Simulation summary

Task: estimate the PBEsol result for GaBAs2 (R3m).
Answer: calculated E_g^dir 0.342 eV

Q: What does GW (G0W0@PBE) give for B1 CaSe (+1% uniaxial strain along [001])?
A: The calculated E_g^dir is 4.625 eV.
Experimentally, unstrained CaSe (Fm-3m) has a smallest direct gap of 4.9 eV.

Task: estimate the HSE06@PBE result for calcite-type CdCO3.
Answer: calculated E_g^dir 5.474 eV

Task: estimate the HSE06@PBE result for β-cristobalite SiO2 (#122) (+1.5% biaxial strain in the (001) plane).
Answer: calculated E_g^dir 7.627 eV
When unstrained SiO2 (P42/mnm) is measured, the optical gap is 8.75 eV (single crystal, 290 K, optical absorption threshold).